Sc2PdAl8 (space group P4/mmm), (100) surface by DFT (LDA) => surface energy per unit area 1.55 J/m²
hexagonal Zr$_{7}$Pd$_{3}$ (space group #186), (0001) surface plane by DFT-r2SCAN => surface energy per unit area 1.78 J/m²
μ-Ta$_{7}$Fe$_{6}$, (0001) surface plane by DFT-r2SCAN => E$_{ad}$ (intact H$_{2}$O, r2SCAN) -0.93 eV
rhombohedral LiMg$_{2}$IO$_{6}$ (space group #146), (10$\bar{1}$4) surface plane by DFT-r2SCAN (remark: may be polar) => surface energy per unit area 1.28 J/m²
Mg6MnO8 (space group Fm-3m), (211) surface by r2SCAN+U+rVV10 => surface energy per unit area 2.52 J/m²
orthorhombic Gd$_{11}$YAl$_{20}$O$_{48}$ (space group #22) by DFT-r2SCAN => shear modulus of elasticity 109 GPa, elastic modulus 273 GPa
hexagonal ZrMn$_{6}$Ge$_{6}$ (space group #191) by DFT-r2SCAN => maximum magnetic moment on an individual atom 2.45 μB, saturation magnetization 0.00 T, Fermi-level spin polarization magnitude 0.00 %, energy advantage of parallel spin alignment over the best alternative arrangement -11 meV per magnetic atom [experiment: ordered moment = 2.06 μB (for Mn, 300 K, neutron powder diffraction)]
trigonal Y$_{6}$MgSi$_{2}$S$_{14}$ (space group #143) by DFT-r2SCAN => crystallographic density D$_{x}$ 3.68 g/cm³, formation energy ΔE$_{cp}$ relative to the most competing phases -4 meV/atom, E$_{coh}$ 5.28 eV/atom [experiment: Y6MgSi2S14 (hexagonal, P63): density = 3.745 g/cm³ (single crystal, calculated from X-ray cell)]
rhombohedral Ba$_{3}$ZnO$_{4}$ (space group #167) by r2SCAN+rVV10 => calculated electronic band gap 2.46 eV
tetragonal VNi$_{2}$Ir (space group #123), (2 1 2) surface plane, spin-unpolarized by DFT-PBEsol => surface energy per unit area 2.83 J/m²
tetragonal CaLa$_{8}$Hf$_{15}$Ir$_{16}$ (space group #115) by DFT-r2SCAN => ΔE$_{f}$ -0.86 eV/atom
Heusler Co2TiAl (space group Fm-3m) by DFT-r2SCAN => ΔE$_{f}$ -0.61 eV/atom [experiment: formation enthalpy = -220 kJ/mol (powder, 298 K, high-temperature direct synthesis calorimetry)]
ZnTi₂B₂ (space group Cmmm) by DFT-PBEsol => calculated electronic band gap 0.00 eV
trigonal Rb$_{2}$Cd$_{3}$SnP$_{4}$ (space group #164) by HSE06+D3 => calculated lowest direct bandgap 0.98 eV, calculated E$_{g}$^SOC 0.95 eV, crystallographic density D$_{x}$ 4.87 g/cm³, formation energy ΔE$_{cp}$ relative to the most competing phases -16 meV/atom
orthorhombic ordered Sr$_{0.25}$Ca$_{0.75}$Ag (space group #25), neutral point defect Va$_\text{Ca}$ by DFT-r2SCAN => change in total cell magnetization due to one vacancy 0.00 μB
Lu2O3 (space group Ia-3), interstitial Mn by DFT-r2SCAN => binding energy (BE) of one additional Mn atom -5.39 eV, volume occupied by a single inserted Mn atom 7.4 Å^3, M$_{tot}$(host cell + one Mn atom) − M$_{tot}$(host cell) 3 μB
monoclinic Zn$_{4}$O(AsO$_{4}$)$_{2}$ (space group #14) by DFT-r2SCAN => net magnetization 0.00 Bohr magnetons per atom
triclinic Cu$_{4}$O(AsO$_{4}$)$_{2}$ (space group #2), (0 1 1) surface plane by DFT-r2SCAN => surface energy per unit area 0.44 J/m²
monoclinic Sc$_{6}$CN$_{2}$ (space group #12), point defect Be$_\text{i}$ by DFT-r2SCAN => binding energy (BE) of one additional Be atom -1.70 eV, volume occupied by a single inserted Be atom 12.7 Å^3, M$_{tot}$(host cell + one Be atom) − M$_{tot}$(host cell) 0.00 μB
orthorhombic palladium phosphide sulfide (space group #60) by derived from HSE06, and from the study of doping limits (r2SCAN+rVV10, against HSE06's band edges) => separation of the n-type and p-type Fermi-level pinning energies 2.45 eV
tetragonal AgCuCdSiTe$_{4}$ (space group #82) by the study of doping limits (r2SCAN+rVV10, against HSE06's band edges) => E$_{pin}$(p-type) − E$_{VBM}$ -0.01 eV, n-type doping limit below the CBM 1.127 eV
Fe5Co (space group Cmmm), (150) surface by DFT-r2SCAN => surface energy per unit area 2.65 J/m²
alpha-lithium aluminate (space group #166) by DFT-HSE06 => average volume per atom 8.0 Å³ per atom [experiment: LiAlO2 (P41212): volume = 10.52 Å³/atom (diffraction)]
Sc3AlO6 (space group R-3) by r2SCAN+rVV10 => average volume per atom 10.9 Å³ per atom
cubic Gd$_{3}$GaN (space group #221) by DFT-r2SCAN (remark: the magnetic order is undecided) => net magnetization 4.37 Bohr magnetons per atom
Ho2TeS2 (space group Immm) by DFT-r2SCAN => clamped-ion dielectric permittivity ε(∞) 6.21, lowest optical phonon frequency ω$_{opt}$(Γ) 39 1/cm, top of the phonon spectrum at Γ with the LO–TO correction applied 341 1/cm
cubic Hf$_{7}$Te (space group #225) by DFT-r2SCAN => average volume per atom 21.8 Å³ per atom
LaFe2Al2B (space group P4/mmm) by DFT-r2SCAN => crystallographic density D$_{x}$ 5.49 g/cm³, formation energy ΔE$_{cp}$ relative to the most competing phases 111 meV/atom, E$_{coh}$ 4.73 eV/atom, N(E$_{F}$) 0.37 per eV per atom
Cu2BeSiS4 (space group I-42m) by DFT-HSE06 => average volume per atom 16.8 Å³ per atom
tetragonal Hf$_{2}$TiO$_{6}$ (space group #136), (1 1 0) surface plane by DFT-r2SCAN => electron affinity χ from a semilocal functional 4.47 eV, ionization potential (semilocal DFT) 7.53 eV
γ-BaAlF5 (space group P21) by DFT-r2SCAN => average volume per atom 13.4 Å³ per atom [experiment: volume = 13.47 Å³/atom (diffraction)]
trigonal Cu$_{4}$S$_{3}$I (space group #156) by r2SCAN+rVV10 => ΔE$_{f}$ -0.23 eV/atom